{"formula": "orthorhombic SrCaZnP₂", "sg": "No. 36", "xc": "MACE-MPA-0+D3(BJ) (machine-learned potential)", "V/N [Å³ per atom]": 22}
{"formula": "orthorhombic PbI₂", "sg": "No. 36", "xc": "BEEF-vdW", "V/N [Å³ per atom]": 48, "expt.": "PbI2 (R-3m): volume 41.84 Å³/atom (diffraction)"}